At the r2SCAN level, AgAl2Au4Y [R-3m] shows a volume per atom of 19 Å^3/atom. According to r2SCAN+rVV10, Ag2Cl8Cs3Sc [P-3m1] has a volume per atom of 31 Å^3/atom. According to r2SCAN, Na5O16TbW4 [I41/a] has a volume per atom of 14 Å^3/atom. At the r2SCAN level, ScY5 [Cm] shows a volume per atom of 32 Å^3/atom. According to r2SCAN, Ni8SnZn2 [C2/m] has a volume per atom of 12 Å^3/atom. At the r2SCAN level, Nb6TaW3 [P21/m] shows a volume per atom of 17 Å^3/atom. According to r2SCAN, Ga3La3Pt [C2/m] has a volume per atom of 25 Å^3/atom. According to r2SCAN, B2CoLaRu2 [Cmmm] has a volume per atom of 13 Å^3/atom. At the r2SCAN level, AtHOPb [Pnma] shows a volume per atom of 23 Å^3/atom. At the r2SCAN level, Al3CoY8 [P63mc] shows a volume per atom of 26 Å^3/atom. At the r2SCAN level, CuMgS4Sn [Imma] shows a volume per atom of 20 Å^3/atom. According to r2SCAN+U, CoO12P4 [C2/c] has a volume per atom of 12 Å^3/atom. According to r2SCAN, Na2SSe2Zr [C2/m] has a volume per atom of 23 Å^3/atom. According to r2SCAN+rVV10, P [C2/m] has a volume per atom of 26 Å^3/atom. In experiments on P (Cmce), the volume is 19.03 Å³/atom (293 K, diffraction). According to r2SCAN, Co6LaSn4 [P-6m2] has a volume per atom of 18 Å^3/atom. According to r2SCAN, Zn2SiF8 [C2/m] has a volume per atom of 11 Å^3/atom. According to r2SCAN+rVV10, Cs2STeZn [P21/m] has a volume per atom of 39 Å^3/atom. According to r2SCAN, La2BiH3 [C2/m] has a volume per atom of 19 Å^3/atom. According to r2SCAN, AgMnPd2 [P4/mmm] has a volume per atom of 15 Å^3/atom. At the r2SCAN+rVV10 level, RaSr4Se5 [C2/m] shows a volume per atom of 32 Å^3/atom. According to r2SCAN, ZnInGa5 [P4/mmm] has a volume per atom of 19 Å^3/atom. According to r2SCAN, Nb2PdTe4 [C2/m] has a volume per atom of 24 Å^3/atom. According to r2SCAN, Cu12Ga3Mn [P4/mmm] has a volume per atom of 12 Å^3/atom. At the r2SCAN level, CuGaIrMn [F-43m] shows a volume per atom of 13 Å^3/atom.